{"compound": "MgScCu2(110) surface", "space_group": "Fm-3m", "system": "4.5 Å thin film", "method": "TM", "computed E_gap [eV]": 0.00}
{"compound": "PbBi2Te2Se2", "space_group": "P2/m", "method": "mBEEF", "computed E_gap [eV]": 0.57}
{"compound": "In5PAs4", "space_group": "Imm2", "method": "r2SCAN+D3(BJ)", "computed E_gap [eV]": 0.26}
{"compound": "MoRu2", "system": "(0001) film, about 13 Å thick, with Fe for the outermost Ru", "method": "HSE06", "computed E_gap [eV]": 0.00}
{"compound": "Ca4Pt3Ag(10-10) surface", "space_group": "R-3m", "system": "4.3 Å thin film", "method": "r2SCAN", "computed E_gap [eV]": 0.00}
{"compound": "PdAl(110) surface", "space_group": "P213", "system": "10.3 Å thin film", "method": "PBEsol", "computed E_gap [eV]": 0.00}
{"compound": "Sb2Te2Se", "space_group": "Cm", "observed": "Sb2Te2Se (alloy, R-3m): band gap 0.42 eV (98 K, FTIR)", "method": "HSE06+D3(BJ)", "computed E_gap [eV]": 0.29}
{"compound": "AgCu", "space_group": "R-3m", "system": "(11-20) surface, 8.3 Å film", "method": "HSE06", "computed E_gap [eV]": 0.00}
{"compound": "CaIrO3", "space_group": "Cmcm", "observed": "band gap 0.34 eV (post-perovskite, resistivity)", "method": "optB88-vdW", "computed E_gap [eV]": 0.00}
{"compound": "Hf2NiGeSi", "system": "thin (010)-oriented layer, ~8 Å thick, indexed on the ordered crystal's axes, outermost Ge replaced by V", "method": "HSE06", "computed E_gap [eV]": 0.00}
{"compound": "NiSiO3", "space_group": "C2/c", "system": "(001) surface, 9.7 Å film", "method": "optB88-vdW", "remark": "doubtful: the cells may differ in a second way, such as a distortion that only some of them made, so their differences needn't come from the stated change", "computed E_gap [eV]": 0.33}
{"compound": "Pb2CdO2Cl2", "space_group": "C2/m", "method": "LDA", "computed E_gap [eV]": 2.18}
{"compound": "Ta2Nb(100) surface", "space_group": "I4/mmm", "system": "6.6 Å thin film", "method": "r2SCAN+SOC", "computed E_gap [eV]": 0.00}
{"compound": "Hg4ZnSe2Te3(11-20) surface", "space_group": "R3m", "system": "8.9 Å thin film", "method": "PBEsol", "computed E_gap [eV]": 0.76}
{"compound": "Ru4CuAl5", "space_group": "P4/m", "system": "(110) surface, 9.3 Å film", "method": "PBEsol", "computed E_gap [eV]": 0.00}
{"compound": "Mn2CoZn", "system": "thin (110)-oriented layer, ≈8 Å thick, Zn → Hg substitution at the outermost Zn sites", "method": "HSE06", "computed E_gap [eV]": 0.00}
{"compound": "Rh3Zn2Sb(11-20) surface", "space_group": "P-3m1", "system": "8.7 Å thin film", "method": "r2SCAN", "computed E_gap [eV]": 0.00}
{"compound": "Ti2WSi2(100) surface", "space_group": "P4/mbm", "system": "9.7 Å thin film", "method": "HISS+SOC", "computed E_gap [eV]": 0.00}
{"compound": "NiI3", "space_group": "R-3", "system": "nanosheet, 2-layer stack", "method": "HSE06+D3(BJ)", "computed E_gap [eV]": 0.00}
{"compound": "Ta3TiVC5(110) surface", "space_group": "I4mm", "system": "8.7 Å thin film", "method": "HSE06", "computed E_gap [eV]": 0.00}
{"compound": "LaY2Ni4Zn2(010) surface", "space_group": "C2/m", "system": "8.2 Å thin film", "method": "HSEsol", "computed E_gap [eV]": 0.00}
{"compound": "Ba2GaSnAs(100) surface", "space_group": "P21/m", "system": "22.6 Å thin film", "method": "HSE06", "computed E_gap [eV]": 0.28}
{"compound": "MnCo3Ni3", "space_group": "P63/m", "method": "HSE06", "computed E_gap [eV]": 0.00}
{"compound": "MgZrZn2", "system": "(110) film, about 9 Å thick, with In for the outermost Mg", "method": "HSE06", "computed E_gap [eV]": 0.00}
{"compound": "SiGe(0001) surface", "space_group": "P-6m2", "system": "12.9 Å thick hydrogen-passivated film", "observed": "Si0.5Ge0.5 (alloy, amorphous): optical gap 1.45 eV (film, hydrogenated a-Si,Ge:H, about 50 at.% Ge, glow discharge, Tauc plot)", "method": "r2SCAN", "computed E_gap [eV]": 0.93}
{"compound": "ScAgTe2O8(010) surface", "space_group": "Cmmm", "system": "7.1 Å thin film", "method": "HSE06", "computed E_gap [eV]": 1.10}
{"compound": "Co6ZnCd2Si3", "space_group": "Cmmm", "method": "HSE12", "computed E_gap [eV]": 0.00}
{"compound": "MnNiCu2", "space_group": "I4/mmm", "system": "(100) surface, 5.3 Å film", "method": "HSE12s", "computed E_gap [eV]": 0.00}
{"compound": "K4In3GaS8", "space_group": "P1", "method": "PBEsol", "computed E_gap [eV]": 2.18}
{"compound": "Fr2AgAuCl6(100) surface", "space_group": "I4/mmm", "system": "10.9 Å thin film", "method": "HISS", "computed E_gap [eV]": 2.69}
{"compound": "Mg2HgO3", "space_group": "C2/m", "method": "TASK", "computed E_gap [eV]": 0.83}
{"compound": "Zr2Al3(110) surface", "space_group": "P4/m", "system": "9.4 Å thin film", "method": "HSE06", "computed E_gap [eV]": 0.00}